formula; symmetry; system; functional; remark; result; measured
ordered Hf2.5Zr0.5AlC; Amm2; -; DFT-r2SCAN; -; formation enthalpy -0.7 eV per atom; -
AuHgS; C2/m; (001) surface, 19.4 Å film; DFT-HSE06; -; calculated band gap 0.0 eV; -
Au3La3Sb4; I-43d; Ag_Au center, 1/12 substitution; HSEsol; -; "calculated widest gap in the density of states around E_F 0.963 eV; calculated electronic gap between occupied and empty levels 0.963 eV"; undoped Au3La3Sb4 (I-43d): band gap 0.15 eV (polycrystal, optical reflectivity)
Fe2Si3; P-3m1; Al_Fe center, 1/18 substitution; optB86b-vdW; -; DOS within ~0.4 eV of E_F 0.531 states/eV per atom; -
Zn2Pd5La5; C2/m; neutral V_Zn center, 36-atom supercell; HSEsol; -; DOS within ~0.4 eV of E_F 0.544 states/eV per atom; -
Fe2ThGe2; I4/mmm; -; MACE-MPA-0 (machine-learned potential); -; volume 17 Å3/atom; -
Au2RhY (100); I4/mmm; 8.0 Å slab; DFT-PBEsol; -; specific surface energy 1.7 J m-2; -
Ga2ZnRuSc4 (10-10); R-3m; 4.0 Å slab; DFT-PBEsol; -; specific surface energy 1.6 J m-2; -
Ru2Y3Ge4; C2/m; -; DFT-r2SCAN; -; volume 20 Å3/atom; -
Li2KAs (010); Pmmn; 9.9 Å slab; PBEsol+D3(BJ); doubtful: it includes the strain energy of another functional's geometry; specific surface energy 0.7 J m-2; -
CoRh5Mo2; Amm2; neutral O_i center, 32-atom cell, μ_i = μ_i(pure element); optPBE-vdW; doubtful: it includes the strain energy of another functional's geometry; E_form 0.5 eV; -
MgCdHg2Te4; P4mm; -; LAK; -; calculated band gap 0.0 eV; -